Computed values

Formula	Symmetry	Method	Atomic volume [Å^3/atom]	observed
SrZnSiO4	Cc	PBE	14.0	-
Na3Ni2SbO6	Fddd	r2SCAN	10.6	-
Sr2LuSi6	I41/amd	r2SCAN	21.2	-
Ca5Sb3	I4/mcm	PBE	31.5	Ca5Sb3 (P63/mcm): volume 31.02 Å³/atom (diffraction)
LiMgP	Pnma	r2SCANh	18.0	-
CsLi2TaS4	I-42m	r2SCAN	26.5	-
LiEuScTe3	Cmcm	r2SCAN+rVV10	27.5	-
BaUSb3	I4/mmm	PBE	34.9	-
diantimony trioxide	P42/nmc	PBE	17.9	Sb2O3 (Fd-3m): volume 17.34 Å³/atom (diffraction)
Li2OsNbO6	Pnn2	r2SCAN	10.8	-
Ba2CuSbO6	P4/mmm	r2SCAN	13.2	-
Rb2PdSe2S4	P42/m	r2SCAN+rVV10	26.6	-
KCoO2	Pna21	r2SCAN	15.1	KCoO2 (P4/nmm): volume 14.36 Å³/atom (diffraction)
TlAs4O6I	P6/mmm	r2SCAN+rVV10	18.4	-
Mo9P	Amm2	PBE	15.6	-
YAgSn2Se4	Cmmm	r2SCAN	25.8	-
ThCu2Sn2	P21/m	r2SCAN	20.8	-
Sc(OH)2Br	P21/c	r2SCAN+rVV10	14.5	-
Ca3Mn5O12	R3	r2SCAN	11.1	-
barium magnesium tetrafluoride	P-62m	r2SCAN	14.7	BaMgF4 (Cmc21): volume 14.44 Å³/atom (100 K, diffraction)
Cs2ScF5	P4/mmm	r2SCAN	23.0	-
NiCoAl2O6	R3	r2SCAN+U	8.8	-
Ni2BeSi2P	R3m	r2SCAN	12.2	-
RbMn4AsS3	Amm2	r2SCAN+rVV10	25.4	-
CuO	I4/mmm	PBE	11.6	CuO (C2/c): volume 10.13 Å³/atom (diffraction)
La2Pt2CdH5	P4/mbm	r2SCAN+D4	14.3	-
Li3FeS4	I-42m	PBE	19.9	-
stannite Cu2HgSnTe4	-	r2SCAN	30.3	-
PaTaO5	C2/c	r2SCAN	14.2	-
copper dibromide	P21/c	r2SCAN+rVV10	24.1	CuBr2 (C2/m): volume 25.58 Å³/atom (293 K, diffraction)
Hf3AlO	Pm-3m	PBE	17.2	-
Cs2RhH5	Fmm2	r2SCAN	23.3	-